Calculated properties

NiCuAl2 [R3m] by PET-OMat-S (machine-learned potential) (remark: without LO-TO splitting) -> top optical phonon 371 cm⁻¹
Li2TlAsO4 [I-42m] by PBEsol (remark: without LO-TO splitting) -> top optical phonon 755 cm⁻¹
Cu3Ag [Cmmm] by PBEsol (remark: without LO-TO splitting) -> top optical phonon 253 cm⁻¹
ZrTi2C [Cmmm] by PBEsol (remark: without LO-TO splitting) -> top optical phonon 645 cm⁻¹
SnCdSeTe [P4mm] by SevenNet-l3i5 (machine-learned potential) (remark: without LO-TO splitting) -> top optical phonon 127 cm⁻¹
Pd3CuAg2O6 [P2/m] by r2SCAN (remark: without LO-TO splitting) -> top optical phonon 609 cm⁻¹
AgSnF6 [P-1], +3% biaxial strain in the (001) plane, other dimensions held by PET-OMAD-S (machine-learned potential) (remark: without LO-TO splitting) -> top optical phonon 578 cm⁻¹
TlLaTe2 [R3m] by PET-MAD-S 1.6 (machine-learned potential) (remark: without LO-TO splitting) -> top optical phonon 120 cm⁻¹
ZrPd2Sn [P63/mmc] by PET-OMAD-S (machine-learned potential) (remark: without LO-TO splitting) -> top optical phonon 202 cm⁻¹
PbCdSn2Se4 [P2/m], -0.75% uniaxial deformation along [100] by PBEsol (remark: without LO-TO splitting) -> top optical phonon 152 cm⁻¹
SrNiGeZn2 [Cmcm] by HSE06 (remark: without LO-TO splitting) -> top optical phonon 242 cm⁻¹
Ta2GaC MAX phase [P63/mmc], -1.2% uniaxial deformation along [1-100] by HSE06 (remark: without LO-TO splitting) -> top optical phonon 705 cm⁻¹
rhombohedral tricalcium silicate [R3m] by r2SCAN (remark: without LO-TO splitting) -> top optical phonon 972 cm⁻¹
In4NAs3 [R3m], (0001) biaxial strain, ε = -2.4% by PBEsol (remark: without LO-TO splitting) -> top optical phonon 489 cm⁻¹
HfFeGa5 [P4/mmm], uniaxially strained by -3.6% along [100], zero transverse strain by PBEsol (remark: without LO-TO splitting) -> top optical phonon 342 cm⁻¹
chalcopyrite AgInSe2 [I-42d], -1.5% uniaxial strain along [110] by r2SCAN (remark: without LO-TO splitting) -> top optical phonon 207 cm⁻¹ [measured: unstrained AgInSe2 (I-42d): highest zone-centre phonon 219 cm⁻¹ (single crystal, polarised far-infrared reflectivity at room temperature)]